Simulation summary

Na3P (Fm-3m) / DFT (PBEsol) / volume: 20.8 Å^3/atom [observed: Na3P (P63/mmc): volume = 23.32 Å³/atom (165 K, diffraction)]
ordered Si₀.₅Ge₀.₂₅Sn₀.₂₅ (P3m1), -0.8% uniaxial strain along [11-20] / DFT (PBE) / volume: 24.9 Å^3/atom
lautite (CuAsS), +2% biaxial strain in the (001) plane / PET-OMAD-S (machine-learned potential) / volume: 19.2 Å^3/atom [observed: unstrained CuAsS (Pnma): volume = 19.35 Å³/atom (298 K, diffraction)]
ZrMoSe₄ (P6̄m2) / r²SCAN+rVV10 / volume: 23.0 Å^3/atom
ordered Hf₀.₂Zr₀.₈N (I4/m), -0.5% uniaxial strain along [001] / DFT (PBEsol) / volume: 11.7 Å^3/atom
Nb (columbium), +1.5% biaxial strain in the (001) plane / DFT (PBE) / volume: 18.3 Å^3/atom [observed: unstrained Nb (Im-3m): volume = 17.98 Å³/atom (diffraction)]
CoIO₄ (Pnma) / PBE+U / volume: 14.2 Å^3/atom
21R-carborundum, -0.5% uniaxial strain along [0001] / DFT (PBEsol) / volume: 10.3 Å^3/atom [observed: unstrained SiC (P3m1): volume = 10.35 Å³/atom (diffraction)]